First-principles data

Mn2CoPd in P4/mmm / r²SCAN+rVV10 / net spin moment 2.30 Bohr magnetons per atom
Co2AlO4 in Imma / r²SCAN (remark: not the ground state) / net spin moment 0.71 Bohr magnetons per atom
Sr4TiCr6O16 in I-43m / r²SCAN / net spin moment 0.59 Bohr magnetons per atom
Fe3Li4MoP4 in Amm2 / GGA-PBE / net spin moment 0.24 Bohr magnetons per atom
cubic perovskite barium ruthenium trioxide / r²SCAN+rVV10 / net spin moment 0.46 Bohr magnetons per atom; vs lab value: saturation moment per atom 0.16 μB (3C cubic perovskite)
NiBiAsO5 in P-1 / PBE+U / net spin moment 0.00 Bohr magnetons per atom
Ba8FeRh4 in Pm-3m / GGA-PBE / net spin moment 0.00 Bohr magnetons per atom
FeNbTe4 in P2/m / r²SCAN / net spin moment 0.37 Bohr magnetons per atom
rutile vanadium(IV) oxide in P4_2/mnm / GGA-PBE / net spin moment 0.33 Bohr magnetons per atom
W7Co in C2/m, on the lattice of W7Mo / r²SCAN+rVV10 / net spin moment 0.28 Bohr magnetons per atom
CrCl3 (chromic chloride), 2D slab / LDA / net spin moment 0.75 Bohr magnetons per atom
weberite-type Ag2CoF7Ga / PBE+U / net spin moment 0.00 Bohr magnetons per atom
GdMnPb in P6_3/mmc / GGA-PBE (remark: not the ground state) / net spin moment 3.54 Bohr magnetons per atom
Cr3N4Zr in Cmmm, under 6 GPa / r²SCAN / net spin moment 1.06 Bohr magnetons per atom
AuIrNi2 in Pmmm, under 4.5 GPa / MS2 (remark: doubtful) / net spin moment 0.41 Bohr magnetons per atom
L12 Ni3Pt in Pm-3m / GGA-PBEsol / net spin moment 0.59 Bohr magnetons per atom; vs lab value: saturation moment per atom 0.415 μB (Cu3Au type, 0 K, ordered state)